DFT results

| Crystal | Space group | Method | Remark | Result | measured |
|---|---|---|---|---|---|
| Hf3N | R-3c, no. 167 | r2SCAN meta-GGA | metallic, and in good metals electrons carry most of the heat | electronic thermal conductivity by Wiedemann Franz at 300 K 9.9 W/(m K); bulk over shear modulus 1.83; longitudinal sound speed 4.59 km/s; transverse sound speed 2.58 km/s; mean sound speed 2.87 km/s; Debye temperature 330 K; minimum lattice thermal conductivity 0.81 W/(m K) | - |
| Mo5CrSi2 | P-4m2, no. 115 | r2SCAN meta-GGA | - | net moment 0.1 μB per atom | - |
| NaSr3MoO6 | C2/c, no. 15 | r2SCAN+U | - | net moment 0.1 μB per atom | - |
| C30H22N2S6 | P-1, no. 2 | r2SCAN+rVV10 | - | electrons per atom (filled shells, C 2p) 2.7; band centre from the valence band top (filled shells, C 2p) -5.59 eV; electrons per atom (filled shells, H 1s) 0.7; band centre from the valence band top (filled shells, H 1s) -6.07 eV; electrons per atom (filled shells, N 2p) 2.9; band centre from the valence band top (filled shells, N 2p) -6.96 eV | - |
| Tl2CuF8 | C2/m, no. 12 | r2SCAN+U | - | net moment 0.0 μB per atom | - |
| M-type TbTaO4 | - | HSE06 hybrid DFT | 4f levels left out | calculated band gap 5.7 eV | band gap = 4.0 eV (optical transmittance) |
| alpha-LaB3O6 | - | r2SCAN meta-GGA | - | field gradient Vzz (La) -11.4 ×10²¹ V/m²; field gradient's asymmetry (La) 0.69; quadrupole coupling size (La) 56.8 MHz; highest NQR line (La) 11.6 MHz | - |
| AgCdRhCl6 | P-31c, no. 163 | r2SCAN with spin–orbit coupling | - | r2SCAN gap with the coupling 1.71 eV | - |